First-principles data

compound  symmetry  system  method  remark  result  observed
ScPt2Cu  P4/mmm, No. 123  in the ScPt2Hg lattice  r2SCAN  -  calculated bandgap 0.00 eV  -
Mn2NiO2F5  P-1, No. 2  -  PBE+U  -  unit-cell parameter a 5.925 Å; cell length b 6.711 Å; c-axis length 7.448 Å  -
Hf4Zn2Ga5  P2/m, No. 10  -  HSE06  -  DOS near E_F (about ±0.4 eV) 0.308 states/eV per atom  -
Ta2V2CrRh  Cm  -  PET-OMat-S (machine-learned potential)  -  transverse elastic wave velocity in the polycrystal 2.537 km s⁻¹; θ_D from the mean sound velocity 344.9 K  -
K2BrI  P4/mmm, No. 123  -  PBEsol+D3  -  cell volume per atom 37.9 A^3/atom  -
CaFeIrGe2  I-4m2, No. 119  -  LAK  -  DOS near E_F (about ±0.2 eV) 0.448 states/eV per atom; spin polarization around the Fermi energy -2.41 %; largest single-site spin moment (m_max) 3.003 μ_B  -
beta-magnesium molybdate  -  (001)-plane biaxial strain: -1.5%  HSE06  -  cell volume per atom 13.1 A^3/atom  unstrained MgMoO4 (C2/m): volume 13.23 Å³/atom (293 K, diffraction)
Mo3W3Si2  R32, No. 155  (0001)-plane biaxial strain: +1%  r2SCAN  -  DOS near E_F (about ±0.2 eV) 0.440 states/eV per atom; ΔE vs. the undeformed cell 4.222 meV/atom; mean in-plane normal stress in the tension-positive convention 4.594 GPa  -
PbBeZn2S4  P3m1, No. 156  in the PbBeZn2Se4 lattice  r2SCANh  -  calculated bandgap 1.09 eV  -
CuTiNS  R-3m, No. 166  4 GPa  LDA  -  DOS near E_F (about ±0.2 eV) 0.142 states/eV per atom  -
FeCu7  Fm-3m, No. 225  -  MVS  not the ground state  DOS near E_F (about ±0.2 eV) 0.839 states/eV per atom; spin polarization around the Fermi energy -65.34 %; largest single-site spin moment (m_max) 3.148 μ_B  -
Co7Pd  Imm2, No. 44  -  PBEsol  -  total magnetic moment per atom 1.47 μB per atom  -
MgSn2HgSe4  P2/m, No. 10  -  r2SCAN  doubtful: it includes the strain energy of another functional's geometry  ΔE_f -0.56 eV per atom  -
YCu4Al2  I4/mmm, No. 139  -  PET-MAD-S 1.6 (machine-learned potential)  -  G_VRH 60.24 GPa; polycrystalline Young's modulus (Hill) 152.6 GPa; second-order elastic constant C11 208.6 GPa; second-order elastic constant C12 82.63 GPa; second-order elastic constant C13 39.23 GPa; second-order elastic constant C33 240.0 GPa  -
CrTi2NbN4  C2/m, No. 12  -  MACE-MPA-0 (machine-learned potential)  -  softest optical mode frequency at q = 0 (negative if unstable) 101.5 1/cm  -
gallium selenide (GaSe)  I4/mmm, No. 139  -  HSE06  -  calculated bandgap 0.00 eV  GaSe (P-6m2): band gap 1.99 eV (band-edge photoluminescence peak)